First-principles data

compound, space group, system, method, remark, result, measured
rhombohedral ThNbC₂(101̄4) slab, R3̄m, -, r2SCAN+rVV10, -, specific surface energy 1.37 J m-2, -
orthorhombic CuMg₁₄ZnO₁₆, Cmmm, -, r2SCAN+U, -, K0 169 GPa, -
ZrTiN2, R-3m, -, linear response in PBEsol, -, electron-phonon mass enhancement parameter λ 0.682, -
orthorhombic Sc₃ZnGa₃, Cmcm, -, r2SCAN, -, intrinsic resistivity at 300 K 72.3 uOhm cm, -
cubic HfNi₁₂Zn₃, Im3̄m, -, r2SCAN, -, ρ 9.81 g/cm^3; energy relative to competing phases 24 meV atom⁻¹; cohesive energy Ec 4.36 eV per atom; electronic density of states at the Fermi level N(EF) 0.54 per eV per atom, -
rhombohedral CaSn₂As₂, R3̄m, -, vdW-DF-cx, -, ρ 5.50 g/cm^3; energy relative to competing phases -50 meV atom⁻¹; electronic density of states at the Fermi level N(EF) 0.08 per eV per atom, -
orthorhombic InS, Pnnm, -, HSE06, -, computed direct gap Eg^dir 2.54 eV, "smallest direct gap = 2.58 eV (orthorhombic, single crystal, 10 K, optical absorption)"
ZnIn2SnP4, I-42m, -, r2SCAN's bands fitted to HSE06's (with spin-orbit coupling), -, Eg of the adopted band structure in HSE06 with spin-orbit interaction 1.67 eV, -
Sc3ZrO, Cm, -, r2SCAN, -, mean atomic volume 19.2 Å³/atom, -
monoclinic GaMoO₃, C2/c, -, r2SCAN+U, -, "MFP above which phonons contribute half of κL at 300 K from the Boltzmann transport equation with r²SCAN+U 106.4 nm; four-phonon contribution to the total scattering rate of heat-carrying phonons at 300 K (BTE, r2SCAN+U) 9.6 %", -
orthorhombic CaNiIn₄, Cmcm, -, r2SCAN with the coupling to phonons, -, "linear specific heat coefficient γel (r2SCAN, incl. any SOC correction) 6.11 mJ/(mol K²)", -
ZrSnO3, R3m, -, r2SCAN, -, ρ 5.83 g/cm^3; energy relative to competing phases 149 meV atom⁻¹; cohesive energy Ec 6.15 eV per atom, -
rhombohedral Ba₂AsCl, R3̄m, -, HSEsol, -, mean atomic volume 35.5 Å³/atom, -
Y5Ir4Ge10, P4/mbm, (310) surface, r2SCAN, -, specific surface energy 1.42 J m-2, -
orthorhombic CaRhIn₄(011) slab, Pmma, -, r2SCAN, -, workfunction 3.15 eV, -
cubic Fe₆Sn₂₃, Fm3̄m, -, r2SCAN, -, modulus of rigidity (G) 24 GPa; Young's modulus 63 GPa, -
rhombohedral Sb₈Te₉, R3̄m, -, r2SCAN+D4, -, K0 30 GPa, -
cubic Mn₃Rh₁₃, Im3̄m, -, r2SCAN, -, mean atomic volume 13.8 Å³/atom, -
tetragonal CuZn₂GaTe₄, I4̄2m, -, r2SCAN+rVV10, -, ε(0) 11.5, -
monoclinic Eu₂SiS₄, P2₁/m, -, r2SCAN, the magnetic order is undecided, magnetic moment 2.00 Bohr magnetons per atom, -
tetragonal TlBrF, P4/mbm, -, r2SCAN, -, K0 24 GPa, -
tetragonal Cu₂InBS₄, I4̄, -, HSE06, -, computed direct gap Eg^dir 2.44 eV, -
trigonal K₂AgIrCl₆, P3̄m1, -, HSE06, -, computed direct gap Eg^dir 3.38 eV; computed band-gap energy (incl. SOC) 3.22 eV, -
orthorhombic Sr₃Cu₄Ge₄, Immm, -, r2SCAN, -, mean atomic volume 20.9 Å³/atom, -